At the DFT (PBE) level, TaNb2TiN4 [R3m] shows a volume of 10.5 Å³/atom. At the r2SCAN+D3(BJ) level, Au2CuGe3 [P-3m1] shows a volume of 17.8 Å³/atom. At the DFT (PBEsol) level, ordered Zr0.25Ti0.75Si0.75Ge0.25 [Pm] (-0.8% biaxial strain in the (001) plane) shows a volume of 15.4 Å³/atom. According to vdW-DF-C09, WSnS3Te [P2_1/m] has a volume of 22.6 Å³/atom. According to SCAN, SnSi3O8 [Cmmm] (+1.2% uniaxial strain along [100]) has a volume of 8.8 Å³/atom. Experimentally, CdAl2S4 (I-4) has a volume of 22.82 Å³/atom (diffraction). At the DFT (PBEsol) level, spinel CdAl2S4 [Fd-3m] shows a volume of 19.2 Å³/atom. When PbTiO3 (P4mm) is measured, the volume is 12.68 Å³/atom (298 K, diffraction). At the DFT (PBEsol) level, tetragonal PbTiO3 [P4mm] shows a volume of 12.6 Å³/atom. According to DFT (r2SCAN), ordered Hf0.5Zr0.5N [P4/mmm] has a volume of 11.8 Å³/atom.